Computed values

- PdNiSi2 (space group Pmc21), -3% biaxial strain in the (100) plane: PET-OMat-S (machine-learned potential) mean atomic volume 13.4 Å^3/atom
- Nb4As2O (space group P-6m2): MACE-MPA-0 (machine-learned potential) elastic stiffness c44 45.33 GPa
- Cd2Zn3S4Se (space group R3m): PBEsol a-axis lattice constant 3.945 Å, unit-cell parameter c 48.88 Å, density ρ 4.750 g cm⁻³, mean nearest-neighbour distance 2.379 Å
- RuCoNiSi6 (space group P3m1), at 15 GPa: PBE electronic DOS in a window of about ±0.2 eV centered on the Fermi energy 0.317 states/eV per atom
- ordered Mg0.5Zn0.5Te (space group R3m), -0.5% uniaxial strain along [11-20]: PBEsol mean atomic volume 30.5 Å^3/atom
- Ba2TiNbO6 (space group P4/mmm): PBEsol (remark: without LO-TO splitting) highest phonon wavenumber at q = 0 (without LO–TO splitting) 598 cm⁻¹
- GeSi2O6 (space group C2), +1.6% biaxial strain in the (100) plane: PBEsol longest Ge bond length in the first coordination shell 1.744 Å, out-of-plane strain ε⊥ for the (100) orientation -0.779 %
- ZnCd2WN4 (space group Pc), +1.5% biaxial strain in the (001) plane: SevenNet-0 (machine-learned potential) elastic strain energy 2.575 meV per atom, mean biaxial stress (tension positive) 1.840 GPa
- hexagonal FeNiGe, +2.4% biaxial strain in the (11-20) plane: LDA (VWN) electronic DOS in a window of about ±0.2 eV centered on the Fermi energy 1.078 states/eV per atom, near-EF spin polarization -53.22 %, highest spin magnetic moment among all atomic sites 2.249 Bohr magnetons
- Ti5Cr2N7 (space group C2/m), C2/m order with 33% unlike pairs: r2SCAN (remark: doubtful: it includes the strain energy of another functional's geometry) energy relative to the C2/m ordering with 38% unlike pairs -13.87 meV per atom
- CaF2 (space group Fm-3m): PBE (remark: without LO-TO splitting) highest phonon wavenumber at q = 0 (without LO–TO splitting) 306 cm⁻¹ [measured: highest zone-centre phonon = 323 cm⁻¹ (fluorite, single crystal, 300 K, Raman spectroscopy)]
- HfTi3Si3Ge (space group Pm): PBEsol (remark: doubtful: it includes the strain energy of another functional's geometry) ΔEf -0.79 eV atom⁻¹